PBEsol+DMFT gives a neutral Mn vacancy in TiMn2 (space group Fd-3m) (24-atom cell) a largest long-lived d-shell local moment in the paramagnetic state of 0.844 μ_B and a largest instantaneous d-shell magnetic moment of 2.265 μ_B.
DFT-LDA predicts that a neutral Ir vacancy in RuIrCu2Al8 (space group P422) (48-atom cell, from the pure elements) (remark: doubtful: it includes the strain energy of another functional's geometry) has a defect formation energy of 2.64 eV.
r2SCAN+SOC gives the (110) surface of MgIrZn (space group I4mm) (13.3 Å film) a work function φ of 4.41 eV.
Measurements on Rh3Pu (Pm-3m) find a volume of 16.11 Å³/atom (diffraction). GGA-PBEsol predicts that rhombohedral Rh3Pu (space group R-3m) (remark: doubtful: a missing or small moment may come from starting with too little spin, or none) has an atomic volume of 15.2 Å3/atom.
GGA-PBEsol predicts that a (110) slab of tetragonal Fe8Mn (space group I4/mmm) (17.7-Å-thick slab) has a work function φ of 4.97 eV.
HSE predicts that a (110) slab of tetragonal Ru2TaTi3 (space group P4/mmm) (6.5-Å-thick slab) has a computed band gap of 0.00 eV.
r2SCAN+SOC gives a (110) slab of tetragonal Cu2ScY (space group P4/mmm) (4.7-Å-thick slab) (remark: doubtful: it includes the strain energy of another functional's geometry) an E_surf of 1.20 J m-2.
DFT-LDA predicts that a (110) slab of tetragonal ordered Ga0.5Al0.5Sb (space group I-42d) (8.7-Å-thick slab) (remark: doubtful: it includes the strain energy of another functional's geometry) has an E_surf of 0.68 J m-2.
TM predicts that Ru substituting for Fe in FeIr7 (space group I4/mmm) (1 in 4) (remark: doubtful: it includes the strain energy of another functional's geometry) has a substitutional energy of 0.14 eV.
r²SCAN predicts that a (11-20) film of MgCN2 (approximately 8 Å thick) has a conduction band minimum below the vacuum level of 1.53 eV.
r²SCAN gives a Mn_Co center in cubic ZnCo2Zr (space group Fm-3m) (site fraction 1/16) (remark: doubtful) a lattice parameter along the a axis of 6.079 Å, an average nearest-neighbor distance at the 8-coordinate dopant site of 2.701 Å and a ΔV/V (per-atom volumes) of 4.885 %.
HSE gives Ti substituting for Nb in NbMo3 (space group P4/mmm) (1 in 8) a N(E) within ~0.4 eV of EF of 0.429 states/eV per atom.
PET-OMat-S (machine-learned potential) predicts that Au6In3Sb2 (space group P21/c) has a Voigt–Reuss–Hill shear modulus of 10.89 GPa, an isotropic Young's modulus in the Voigt–Reuss–Hill (VRH) scheme of 31.00 GPa, a Poisson's ratio (Voigt–Reuss–Hill average) of 0.423, a polycrystalline P-wave velocity of 2.633 km/s, a polycrystalline shear wave velocity of 0.961 km/s and a θD from the mean sound velocity of 114.8 K.
r2SCAN+rVV10 gives cubic Cr2WV (space group Fm-3m) (remark: doubtful: it includes the strain energy of another functional's geometry) an enthalpy of formation of 0.06 eV per atom.
In experiments on undoped Hg2TeBr3 (P21/c), the band gap is 2.03 eV (optical absorption edge). PBEsol+D3 gives an In_Hg center (4-fold site) in monoclinic Hg2TeBr3 (space group P21/c) (with 6.25% indium) a computed largest energy gap near the Fermi level of 1.430 eV and a computed highest occupied to lowest unoccupied eigenvalue gap of 0.107 eV.
GGA-PBEsol predicts that a neutral H interstitial in RbCoO6I (space group P312) (27-atom cell) has a N(E) within ~0.4 eV of EF of 0.388 states/eV per atom, a degree of spin polarisation around EF of -61.12 %, a total spin moment ms of the cell of 2 μ_B and a largest local magnetic moment (spin contribution) of 0.531 μ_B.